Computed values

Crystal	Symmetry	System	Functional	Remark	Volume [Å³ per atom]	measured
monoclinic InAlSe3	Cm, No. 8	-	SevenNet-l3i5+D3(BJ) (machine-learned potential)	-	24	-
rhombohedral Sn2SeTe	R-3m, No. 166	-	PET-OMat-S (machine-learned potential)	-	30	-
orthorhombic NbZrTi2Si8	Amm2, No. 38	-	MACE-MPA-0 (machine-learned potential)	-	15	-
orthorhombic Sr2BiNbO6	Amm2, No. 38	-	GGA-PBE	-	24	-
rock salt AgBr	Fm-3m, No. 225	at 1.5 GPa	LAK	-	25	AgBr (Fm-3m) at ambient pressure: volume = 24.04 Å³/atom (diffraction)
CsBiO3	Pm-3m	-1.6% uniaxial strain along [001]	GGA-PBEsol	-	16	-
Pb4SnS5	I4/mmm	-	revTPSS	-	26	-
cubic Ag2NiSn	Fm-3m, No. 225	at 6 GPa	r²SCAN+rVV10	-	16	-
beta-SrBr2	Fm-3m, No. 225	-	GGA-PBE	-	34	SrBr2 (P4/n): volume = 32.08 Å³/atom (diffraction)
orthorhombic Zr2WVO8	Cmmm, No. 65	-	r²SCAN	-	12	-
Co3Pt3Fe2	R3m	-	GGA-PBE	-	13	-
monoclinic W2Mo2SSe7	Cm, No. 8	under biaxial strain of +1.5% in the (100) plane	GFN1-xTB (tight binding)	-	20	-
hexagonal AlNbC2	P63mc, No. 186	-	GGA-PBE	doubtful	13	-
rock salt NaF	Fm-3m, No. 225	-	r²SCAN	-	12	volume = 12.49 Å³/atom (341 K, diffraction)
tetragonal GaAl2As3	I-4m2, No. 119	under biaxial strain of +2% in the (001) plane	GGA-PBE	-	24	-
tetragonal DyY3Fe4Si4	P4mm, No. 99	-	GGA-PBE	-	18	-
Ag2HOI	Pnma	-	SevenNet-l3i5 (machine-learned potential)	-	24	-
KCu2TaSe4	Ama2	+1% biaxial strain in the (010) plane	GGA-PBEsol	-	25	unstrained KCu2TaSe4 (Ama2): volume = 25.52 Å³/atom (diffraction)
monoclinic Ge2Si3	Cm, No. 8	at 1 GPa	Tersoff (force field)	-	21	-
tetragonal In4PAs3	I-42m, No. 121	-	GFN1-xTB (tight binding)	-	28	-
orthorhombic Ni2Sb3O7	Cmc21, No. 36	-	PBE+U	-	13	-
trigonal SnSi5C6	P31m, No. 157	-	PBE+D3(BJ)	-	11	-
orthorhombic Ti2IrCo2Al	Amm2, No. 38	under biaxial strain of +1.5% in the (100) plane	PET-OMat-S (machine-learned potential)	-	14	-
zinc blende InP	F-43m, No. 216	under biaxial strain of -4.5% in the (001) plane	SevenNet-0 (machine-learned potential)	-	25	unstrained InP (F-43m): volume = 25.41 Å³/atom (diffraction)
hexagonal NaLiBa2As2	P-62m, No. 189	under biaxial strain of +3% in the (10-10) plane	GGA-PBE	-	30	-
B2 RhAl	-	at 6 GPa	PET-OMAD-S (machine-learned potential)	-	13	-
rhombohedral LaFe3B4O12	R32, No. 155	under biaxial strain of +0.75% in the (0001) plane	GGA-PBEsol	not the ground state	10	unstrained LaFe3B4O12 (R32): volume = 10.09 Å³/atom (diffraction)
orthorhombic AgCu3Ni2Sn2	Amm2, No. 38	under biaxial strain of +3% in the (010) plane	GGA-PBE	-	15	-
monoclinic IrPt3Ge2Si2	Pm, No. 6	under biaxial strain of +2% in the (001) plane	GGA-PBE	-	16	-
B2 CaTl	-	-	GGA-PBEsol	-	28	volume = 28.47 Å³/atom (diffraction)
rhombohedral RbBe2BO3F2	R32, No. 155	-	PET-OMat-S+D3(BJ) (machine-learned potential)	-	13	volume = 12.53 Å³/atom (293 K, diffraction)
orthorhombic Pb2InNbO6	Amm2, No. 38	under biaxial strain of +2% in the (100) plane	GGA-PBE	-	16	-